1. lithium borofluoride in Cmcm: PBE volume 11 Å³/atom; vs lab value: LiBF4 (P3121): volume 12.67 Å³/atom (200 K, diffraction)
2. GdZrH4 in P4/mmm: r2SCAN volume 11 Å³/atom
3. palmierite-type Ba3Nb2O8 in R-3m: r²SCAN+rVV10 volume 17 Å³/atom; vs lab value: volume 17.29 Å³/atom (diffraction)
4. NaLa2FeO6 in P21/c: PBE volume 13 Å³/atom
5. Sc3BiN in Pm-3m: PBE volume 18 Å³/atom
6. Sc3ReC4 in Immm: r2SCAN volume 12 Å³/atom
7. Sr3InGeI5 in P3m1: optB86b-vdW volume 41 Å³/atom
8. CaMgCoH5 in P4/nmm: r2SCAN volume 9 Å³/atom